Crystal & Space group & Case & Theory & Remark & Result & experiment \\
\hline
zinc blende boron phosphide & - & - & MACE-MPA-0 (machine-learned potential) & - & G$_{VRH}$ 94.78 GPa; E$_{VRH}$ 234.7 GPa; elastic stiffness c11 213.5 GPa; elastic stiffness c12 117.4 GPa; elastic stiffness c44 149.1 GPa; Voigt-Reuss-Hill Poisson ratio ν$_{VRH}$ 0.238 & shear modulus 136 GPa, Young's modulus 324 GPa, C11 315 GPa (293 K), C12 83 GPa (single crystal, picosecond interferometry at room temperature), C44 160 GPa (293 K), Poisson's ratio 0.19 \\
Gd3TiC & Pm-3m & - & SevenNet-0 (machine-learned potential) & - & G$_{VRH}$ 30.73 GPa; E$_{VRH}$ 79.22 GPa; elastic stiffness c11 124.0 GPa; elastic stiffness c12 31.84 GPa; elastic stiffness c44 23.32 GPa; Voigt-Reuss-Hill Poisson ratio ν$_{VRH}$ 0.289 & - \\
orthorhombic Ni$_2$IrFe$_3$B$_6$ & Amm2 & - & MACE-MPA-0 (machine-learned potential) & - & G$_{VRH}$ 107.0 GPa; E$_{VRH}$ 281.8 GPa & - \\
monoclinic Ir$_2$TiHfSi$_4$ & Pm & - & PET-MAD-S 1.6 (machine-learned potential) & - & G$_{VRH}$ 43.82 GPa; E$_{VRH}$ 117.9 GPa & - \\
trigonal Zn$_2$SSe & P3m1 & - & SevenNet-0 (machine-learned potential) & - & G$_{VRH}$ 25.50 GPa; E$_{VRH}$ 67.38 GPa; elastic stiffness c11 98.41 GPa; elastic stiffness c12 49.25 GPa; elastic stiffness c13 39.75 GPa; elastic stiffness c33 111.2 GPa & - \\
orthorhombic WHf & Cmmm & - & PET-OMat-S (machine-learned potential) & - & G$_{VRH}$ 43.61 GPa; E$_{VRH}$ 120.5 GPa; Voigt-Reuss-Hill Poisson ratio ν$_{VRH}$ 0.381; speed of sound (longitudinal, polycrystalline) 3.730 km/s; polycrystalline transverse sound velocity 1.634 km/s; θ$_D$ from elastic constants 208.0 K & - \\
orthorhombic Cu$_3$PSb & Pmm2 & - & PET-OMat-S (machine-learned potential) & - & G$_{VRH}$ 27.97 GPa; E$_{VRH}$ 74.88 GPa & - \\
rhombohedral ScSbSe$_2$Te & R3m & - & PBE+D3(BJ) & - & G$_{VRH}$ 27.30 GPa; E$_{VRH}$ 67.69 GPa; elastic stiffness c11 89.07 GPa; elastic stiffness c12 24.19 GPa; elastic stiffness c13 24.40 GPa & - \\
ZrTiV4Si12 & P2 & - & MACE-MPA-0 (machine-learned potential) & - & G$_{VRH}$ 125.1 GPa; E$_{VRH}$ 304.5 GPa; Voigt-Reuss-Hill Poisson ratio ν$_{VRH}$ 0.217; speed of sound (longitudinal, polycrystalline) 8.625 km/s; polycrystalline transverse sound velocity 5.183 km/s; θ$_D$ from elastic constants 717.3 K & - \\
alpha-HScO$_2$ & Pnma & - & SevenNet-0 (machine-learned potential) & - & G$_{VRH}$ 53.51 GPa; E$_{VRH}$ 135.2 GPa; Voigt-Reuss-Hill Poisson ratio ν$_{VRH}$ 0.263; speed of sound (longitudinal, polycrystalline) 7.208 km/s; polycrystalline transverse sound velocity 4.087 km/s; θ$_D$ from elastic constants 625.8 K & - \\
trigonal Mg$_3$O$_2$S & P$\bar{3}$m1 & - & SevenNet-0 (machine-learned potential) & - & G$_{VRH}$ 53.22 GPa; E$_{VRH}$ 134.6 GPa; elastic stiffness c11 177.3 GPa; elastic stiffness c12 84.61 GPa; elastic stiffness c13 37.92 GPa; elastic stiffness c33 185.8 GPa & - \\
rhombohedral InYN$_2$ & R$\bar{3}$m & - & PET-MAD-S 1.6 (machine-learned potential) & - & G$_{VRH}$ 84.74 GPa; E$_{VRH}$ 220.6 GPa; elastic stiffness c11 334.8 GPa; elastic stiffness c12 121.2 GPa; elastic stiffness c13 105.9 GPa; elastic stiffness c33 330.1 GPa & - \\
Ba2TiPbO6 & Fm-3m & - & GGA-PBEsol & - & G$_{VRH}$ 86.36 GPa; E$_{VRH}$ 216.6 GPa; elastic stiffness c11 265.4 GPa; elastic stiffness c12 87.47 GPa; elastic stiffness c44 84.65 GPa & - \\
h-ScN & P63/mmc & - & GGA-PBE & - & G$_{VRH}$ 69.79 GPa; E$_{VRH}$ 182.9 GPa; polycrystalline transverse sound velocity 4.401 km/s; θ$_D$ from elastic constants 614.1 K & ScN (Fm-3m): Debye temperature 721 K \\
rock salt vanadium nitride & - & - & GFN1-xTB (tight binding) & doubtful: the cell's symmetry or starting geometry may have kept it from a lower structure & G$_{VRH}$ 45.42 GPa; E$_{VRH}$ 124.4 GPa; elastic stiffness c11 210.8 GPa; elastic stiffness c12 134.0 GPa; elastic stiffness c44 50.78 GPa & shear modulus 159 GPa (isotropic average), Young's modulus 357 GPa (NaCl type); VN (Fm-3m): C11 533 GPa (film, line-focus acoustic microscopy), C12 135 GPa (film, line-focus acoustic microscopy), C44 133 GPa (film, line-focus acoustic microscopy) \\
orthorhombic VIrTa & Pnma & - & PET-OMat-S (machine-learned potential) & - & G$_{VRH}$ 58.59 GPa; E$_{VRH}$ 161.5 GPa & - \\
rhombohedral AlIn$_4$P$_5$ & R3m & - & PET-MAD-S 1.6 (machine-learned potential) & - & G$_{VRH}$ 32.60 GPa; E$_{VRH}$ 84.22 GPa; elastic stiffness c11 117.6 GPa; elastic stiffness c12 46.02 GPa; elastic stiffness c13 37.39 GPa; elastic stiffness c33 129.6 GPa & - \\
Li2SeO & P-6m2 & - & SevenNet-0 (machine-learned potential) & doubtful: it relaxed to a cell whose proportions differ from the given one's by over 8% & G$_{VRH}$ 7.84 GPa; E$_{VRH}$ 22.31 GPa; elastic stiffness c11 48.70 GPa; elastic stiffness c12 40.95 GPa; elastic stiffness c13 42.03 GPa; elastic stiffness c33 121.5 GPa & - \\
CdZn4O5 & Imm2 & - & MACE-MPA-0 (machine-learned potential) & - & G$_{VRH}$ 35.01 GPa; E$_{VRH}$ 95.54 GPa; Voigt-Reuss-Hill Poisson ratio ν$_{VRH}$ 0.365; speed of sound (longitudinal, polycrystalline) 5.365 km/s; polycrystalline transverse sound velocity 2.477 km/s; θ$_D$ from elastic constants 351.4 K & - \\
cubic rubidium lead bromide (RbPbBr$_3$) & Pm$\bar{3}$m & at 2 GPa & PW91 & - & G$_{VRH}$ 9.04 GPa; E$_{VRH}$ 24.52 GPa; elastic stiffness c11 65.94 GPa; elastic stiffness c12 9.58 GPa; elastic stiffness c44 3.17 GPa & - \\
monoclinic PdCuOSe & Cm & - & PET-OMat-S (machine-learned potential) & - & G$_{VRH}$ 26.36 GPa; E$_{VRH}$ 72.88 GPa; max. Γ phonon freq. (computed cell) 495.7 cm⁻¹; Voigt-Reuss-Hill Poisson ratio ν$_{VRH}$ 0.382; speed of sound (longitudinal, polycrystalline) 4.335 km/s; polycrystalline transverse sound velocity 1.892 km/s & - \\
tetragonal niobium arsenide (NbAs) & I4$_1$md & - & GGA-PBE & - & G$_{VRH}$ 83.15 GPa; E$_{VRH}$ 213.2 GPa; elastic stiffness c11 269.4 GPa; elastic stiffness c12 141.3 GPa; elastic stiffness c13 112.0 GPa; elastic stiffness c33 215.4 GPa & - \\
tetragonal MoTiIn$_2$O$_6$ & P4/mmm & - & GGA-PBE & - & G$_{VRH}$ 71.48 GPa; E$_{VRH}$ 187.3 GPa; elastic stiffness c11 286.2 GPa; elastic stiffness c12 108.3 GPa; elastic stiffness c13 109.3 GPa; elastic stiffness c33 256.0 GPa & - \\
orthorhombic Na$_2$HOI & Pnma & - & SevenNet-l3i5 (machine-learned potential) & - & G$_{VRH}$ 4.63 GPa; E$_{VRH}$ 12.21 GPa; Voigt-Reuss-Hill Poisson ratio ν$_{VRH}$ 0.318; speed of sound (longitudinal, polycrystalline) 2.634 km/s; polycrystalline transverse sound velocity 1.361 km/s; θ$_D$ from elastic constants 154.7 K & - \\